First-principles data

Crystal & Space group & System & Method & Remark & Volume per atom [Å³/atom] & experimental value \\
\hline
Ge$_{2}$Sn$_{5}$C & Pmm2 & - & GFN1-xTB (tight binding) & doubtful: it relaxed to a cell whose proportions differ from the given one's by over 8% & 24.7 & - \\
TlBr$_{2}$I & C2/m & - & rVV10 & - & 36.3 & - \\
WMoRuNi & Pmm2 & - & PBEsol & - & 13.7 & - \\
MgCdGe$_{2}$Bi$_{3}$As & P1 & - & LDA & - & 30.4 & - \\
Rh$_{2}$In$_{2}$Sn & P$\bar{3}$m1 & - & r2SCAN & - & 19.1 & - \\
CaMg$_{2}$Al$_{2}$Se$_{6}$ & P1 & - & r2SCAN & - & 28.1 & - \\
VRh & P2/m & - & vdW-DF3-opt1 & - & 13.3 & VRh (P4/mmm): volume = 13.58 Å³/atom (diffraction) \\
Zr$_{3}$SSe$_{5}$ & P3m1 & P = 1 GPa & GFN1-xTB (tight binding) & doubtful: it relaxed to a cell whose proportions differ from the given one's by over 8% & 23.4 & - \\
In$_{5}$GaP$_{5}$As & P3m1 & biaxially strained by +1% in the (11$\bar{2}$0) plane & PBEsol & - & 25.3 & - \\
RhSn$_{2}$ & I4/mcm & biaxially strained by +2% in the (001) plane & r2SCAN+D3(BJ) & - & 19.9 & unstrained RhSn2 (I4/mcm): volume = 19.25 Å³/atom (diffraction) \\
Y$_{2}$ZrN$_{3}$ & I4/mmm & - & r2SCAN & - & 13.7 & - \\
Au$_{2}$PSe$_{4}$ & I$\bar{4}$2m & - & PBEsol & - & 24.3 & - \\
CsCl-type LiPd & - & biaxially strained by +1% in the (111) plane & LDA & - & 12.3 & unstrained LiPd (Pm-3m): volume = 13.19 Å³/atom (diffraction) \\
MnFe2Pd & I4/mmm & - & PBEsol & not the ground state & 12.8 & - \\
MgSbO2F & P21/m & - & r2SCAN+rVV10 & - & 13.1 & - \\
KAs4O6I & P6/mmm & - & vdW-DF3-opt2 & - & 18.6 & volume = 18.35 Å³/atom (diffraction) \\
Hf$_{2}$PtNiGe$_{2}$ & P$\bar{4}$m2 & - & optB88-vdW & - & 18.2 & - \\
NaBC & P63/mmc & +1.5% biaxial strain in the (0001) plane & LDA & - & 9.4 & - \\
CsRbSr$_{2}$As$_{2}$ & P4mm & - & HSE06 & - & 40.8 & - \\
SrCaMgTe3 & C2/c & - & PET-OMat-S (machine-learned potential) & - & 32.5 & - \\
Mo$_{4}$W$_{3}$Al & Pmmm & - & EAM (force field) & - & 16.0 & - \\
Bi$_{2}$O$_{2}$Se & I4/mmm & uniaxial strain ∥ [001]: +0.5% & PBEsol & - & 18.3 & unstrained Bi2O2Se (I4/mmm): volume = 18.49 Å³/atom (diffraction) \\
Mg$_{2}$YSi$_{2}$ & P4/mmm & - & HSE06 & - & 20.1 & - \\
Zr$_{5}$TiSn$_{2}$ & I4/mmm & - & r2SCAN & - & 21.6 & - \\
LuSc3Zn2In2 & I4mm & - & r2SCAN & - & 20.9 & - \\
P$_{2}$Se & P2$_{1}$/m & - & r2SCAN+D3(BJ) & - & 21.0 & - \\
CaZrN$_{2}$ & R$\bar{3}$m & - & M06-SX & - & 13.4 & - \\
InAl7As5Sb3 & R3m & - & PBE0+SOC & - & 25.9 & - \\
ScAl$_{3}$N$_{4}$ & P3m1 & biaxially strained by -1% in the (0001) plane & vdW-DF2 & - & 11.8 & - \\
sanmartinite (ZnWO$_{4}$) & - & - & HSE06 & - & 11.0 & volume = 11.03 Å³/atom (diffraction) \\
Na4GaI3Cl2 & Cm & - & r2SCAN & - & 29.8 & - \\
BaAg$_{2}$ & P6/mmm & - & HSEsol & - & 29.2 & BaAg2 (Imma): volume = 27.99 Å³/atom (293 K, diffraction) \\